Simulation summary

Ti3Mn5Al in C2/m by DFT-r2SCAN -> volume 14 Å³/atom
Bi3SbTe6 in P-3m1 by r²SCAN+rVV10 -> volume 34 Å³/atom
Mn13O24P2 in I4_122 by r²SCAN+U -> volume 11 Å³/atom
Hf3P4 in C2/m by r²SCAN+rVV10 -> volume 18 Å³/atom
WCu4Se5 in I4/mmm by r²SCAN+rVV10 -> volume 19 Å³/atom
NiCaLi2O3 in R3m by DFT-r2SCAN -> volume 10 Å³/atom
Sc2BeSiN4 in P2_1 by DFT-r2SCAN -> volume 11 Å³/atom
FeS in P4/nmm by DFT-PBEsol -> volume 16 Å³/atom [observed: volume 16.98 Å³/atom (diffraction)]
TiCu2O5 in P2_1/m by DFT-r2SCAN -> volume 10 Å³/atom
CrVH4 in P4/mmm by DFT-r2SCAN -> volume 6 Å³/atom
Be4LiP3 in Cmcm by DFT-r2SCAN -> volume 13 Å³/atom
Y2AgIn2 in Pmc21 by DFT-r2SCAN -> volume 25 Å³/atom
lanthanum orthoferrite (LaFeO3) by r²SCAN+U -> volume 12 Å³/atom [observed: volume 12.11 Å³/atom (diffraction)]
Nb3Hf5 in R-3m by DFT-r2SCAN -> volume 21 Å³/atom
Al3SbO6 in C2/m by r²SCAN+rVV10 -> volume 12 Å³/atom
RuNiBa2Te6 in P2_12_12 by DFT-r2SCAN -> volume 32 Å³/atom